DFT results

crystal	symmetry	case	theory	remark	result	measured
SrSnBi$_{2}$	#139	under uniaxial strain of -0.8% in the [110] direction	BLYP	doubtful: it relaxed to a cell whose proportions differ from the given one's by over 8%	density of states within about 0.2 eV of the Fermi level 0.429 states/eV per atom; energy relative to the unstrained cell 0.187 meV/atom; uniaxial stress, positive in tension -0.215 GPa	-
Li2MnO2F	Cc	-	PBEsol	-	lattice constant a 5.062 Å; lattice constant b 8.741 Å; lattice constant c 5.053 Å; density 3.799 g/cm³; mean distance to the nearest neighbour 1.938 Å; β of the conventional cell 110.5 °	-
niobium disulfide	#194	at the lattice parameters of NbSe$_{2}$	LDA	-	density of states within about 0.2 eV of the Fermi level 1.048 states/eV per atom	-
Co$_{3}$Ru$_{2}$PtSi$_{3}$	#38	at the lattice parameters of Pd$_{3}$Ru$_{2}$PtSi$_{3}$	PBEsol	-	mean distance to the nearest neighbour 2.394 Å; mean distance from the Co site to its first shell of neighbours 2.670 Å	-
Y$_{3}$ReB$_{7}$	#63	-	PET-OMat-S (machine-learned potential)	-	volume 11.9 Å³/atom	volume 11.86 Å³/atom (diffraction)
tetrairon nitride	#221	-	PW91	-	density of states within about 0.2 eV of the Fermi level 1.033 states/eV per atom; spin polarisation near the Fermi level -14.03 %; largest spin moment on one atom 2.899 μB	ordered moment 2.01 μB (γ', for Fe, Fe(II) face-centre site, neutron or hyperfine field)
KEuPd5Cu5	Cmm2	-	PBEsol	-	longest distance from Eu to its first shell of neighbours 3.430 Å	-
K$_{4}$CdP$_{2}$	#166	-	PBE	-	energy of formation -0.36 eV/atom	-